Calculations on FrTaCl6 (space group P63mc, No. 186) with DD-r²SCANH with spin-orbit coupling yield a computed band-gap energy of 6.10 eV. Calculations on YFe2Rh3Sb3 (space group Imm2, No. 44) with r2SCAN meta-GGA yield an average volume per atom of 19.9 Å^3/atom. Calculations on cubic RbSnI3 with HSEsol yield an average volume per atom of 46.5 Å^3/atom. In experiments on RbSnI3 (Pnma), the volume is 41.84 Å³/atom (diffraction). Calculations on Ce2ThN (space group P4/nmm, No. 129) with r2SCAN meta-GGA yield a crystallographic density D_x of 9.63 g/cm3, a decomposition energy (negative if stable) of 76 meV/atom, a cohesion energy of 5.46 eV atom⁻¹ and a D(E_F) of 1.40 per eV per atom. Calculations on NiMn3O5 (space group Cmcm, No. 63) with r²SCAN+U yield a net magnetic moment μ of 0.00 μB/atom. Calculations on KCaSb (space group Pnma, No. 62) (without spin polarization) with r2SCAN meta-GGA yield a heat of formation of -0.99 eV atom⁻¹. With r²SCAN+rVV10, we obtain for ReF7 (space group P-1) a net magnetic moment μ of 0.00 μB/atom. With r²SCAN+rVV10, we obtain for CsV2OSe2 (space group P4/mmm, No. 123) an average volume per atom of 21.1 Å^3/atom. With r²SCAN+U fit to orders, Monte Carlo, we obtain for MnVO3 (space group Cmcm) (transition: Curie) a Curie temperature T_C by total-energy mapping of 73 K. Experimentally, MnVO3 (triclinic ilmenite (phase I), P-1) has a Curie temperature of 70 K. Calculations on BiHgO2I (space group P4mm, No. 99) with HSE06 hybrid DFT yield a computed band-gap energy of 2.50 eV. With r2SCAN meta-GGA, we obtain for KNaCaSn (space group F-43m, No. 216) a net magnetic moment μ of 0.00 μB/atom. With HSE06 hybrid DFT, we obtain for MgGeF6 (space group R-3) a computed lowest direct bandgap of 8.73 eV.